We ran DFT-PBEsol on intermetallic Pd3Cu7 in C2/m, monoclinic (+2.4% uniaxial strain along [001]) and found that its volume is 12 Å³/atom.
When BeCu2GeS4 in Ama2, orthorhombic is calculated with SevenNet-0 (machine-learned potential), the volume is 18 Å³/atom.
When Hf4Zr4Mo3WIr4 in P-43m (-1.5% biaxial strain in the (001) plane) is calculated with DFT (r2SCAN), the volume is 17 Å³/atom.
We ran SevenNet-l3i5 (machine-learned potential) on BaSrMgGa2Bi4 in Cm, monoclinic and found that its volume is 32 Å³/atom.
When tungsten iron antimonide (W2Fe3Sb) in P6_3/mmc, hexagonal is calculated with PET-OMat-S (machine-learned potential), the volume is 14 Å³/atom.
We ran hybrid DFT (HSE06) on intermetallic Zr3Ti3Ir2 in R32, rhombohedral and found that its volume is 18 Å³/atom.
When TaW3S7Te in P3m1 is calculated with HSE06+D3(BJ), the volume is 18 Å³/atom.
When intermetallic VAu4 in C2/m, monoclinic (-1.6% biaxial strain in the (001) plane) is calculated with PET-OMat-S (machine-learned potential), the volume is 17 Å³/atom.
When intermetallic Lu2Pt3Pd3 in Pmmm, orthorhombic is calculated with SevenNet-l3i5 (machine-learned potential), the volume is 17 Å³/atom.
As measured, unstrained BN (F-43m) has a volume of 5.91 Å³/atom (diffraction). We ran PET-OMat-S (machine-learned potential) on c-boron nitride (-1% biaxial strain in the (111) plane) and found that its volume is 6 Å³/atom.
We ran DFT (r2SCAN) on chromium ruthenium phosphide (CrRuP) in Pnma, orthorhombic (at 2.5 GPa) and found that its volume is 13 Å³/atom.
We ran DFT (r2SCAN) on NbSbTe in P4/nmm, tetragonal and found that its volume is 24 Å³/atom.
Experiment gives Ce2O3 (P321) a volume of 15.80 Å³/atom (diffraction). When Ce2O3 in P-3m1 is calculated with SevenNet-l3i5 (machine-learned potential), the volume is 15 Å³/atom.
We ran PET-OMAD-S+D3(BJ) (machine-learned potential) on hexachlorobenzene (perchlorobenzene) and found that its volume is 17 Å³/atom.
When intermetallic YCoIn in C2/m, monoclinic is calculated with hybrid DFT (HSE06) (remark: doubtful: it relaxed to a cell whose proportions differ from the given one's by over 8%), the volume is 20 Å³/atom.
We ran DFT-PBEsol on intermetallic CrMn3Ni2 in Amm2, orthorhombic (+0.8% biaxial strain in the (001) plane) and found that its volume is 11 Å³/atom.
When barium strontium rhodium oxide (BaSrRh2O6) in P3m1, trigonal (+1.2% biaxial strain in the (0001) plane) is calculated with r2SCAN-L, the volume is 14 Å³/atom.
In the lab, unstrained C12H12N2Te2 (P-1) shows a volume of 11.63 Å³/atom (93 K, diffraction). When C12H12N2Te2 in P-1, triclinic (+1.2% uniaxial strain along [001]) is calculated with r2SCAN+D3(BJ), the volume is 11 Å³/atom.
When intermetallic TaNbCo4Mo2 in P-4m2, tetragonal (+0.5% biaxial strain in the (001) plane) is calculated with DFT (r2SCAN), the volume is 13 Å³/atom.
We ran PET-OMat-S (machine-learned potential) on Sc4SiPS2 in Cmme, orthorhombic and found that its volume is 19 Å³/atom.
When ScInCS in P2/m, monoclinic is calculated with PET-MAD-S 1.6 (machine-learned potential), the volume is 16 Å³/atom.
When niobium titanium nitride (Nb2TiN3) in Immm, orthorhombic (+1.5% biaxial strain in the (100) plane) is calculated with DFT-PBEsol, the volume is 10 Å³/atom.
When Mn6Co7 in R-3m is calculated with SevenNet-l3i5 (machine-learned potential), the volume is 11 Å³/atom.
We ran PET-OMAD-S+D3(BJ) (machine-learned potential) on Al5GaN5As in P1, triclinic and found that its volume is 12 Å³/atom.
When Sc5Fe4Ga in P4/mmm is calculated with vdW-DF2, the volume is 17 Å³/atom.
We ran DFT-PBEsol on intermetallic Zn4Cu3 in I4/mmm, tetragonal and found that its volume is 13 Å³/atom.
We ran MACE-MPA-0 (machine-learned potential) on intermetallic Sr2MgAl7 in P-4m2, tetragonal and found that its volume is 23 Å³/atom.
Measurements on unstrained SiO2 (Fd-3m) find a volume of 15.04 Å³/atom (diffraction). We ran DFT (r2SCAN) on silicon(IV) oxide (SiO2) in Fd-3m, cubic (+1.5% uniaxial strain along [111]) and found that its volume is 17 Å³/atom.
Experimentally, unstrained BaNb2O6 (P21/c) has a volume of 13.86 Å³/atom (diffraction). When barium metaniobate (BaNb2O6) in Pmma, orthorhombic (+1.2% biaxial strain in the (001) plane) is calculated with PET-OMat-S (machine-learned potential), the volume is 15 Å³/atom.
In the lab, Ta (P-421m) shows a volume of 18.41 Å³/atom (diffraction). We ran spline MEAM (force field) on hcp Ta in P63/mmc and found that its volume is 19 Å³/atom.
When strontium copper cadmium germanide (Sr2Cu2CdGe3) in Amm2, orthorhombic is calculated with optB88-vdW, the volume is 23 Å³/atom.
We ran DFT-PBEsol on Ge3SeTe2 in P-3m1, trigonal and found that its volume is 24 Å³/atom.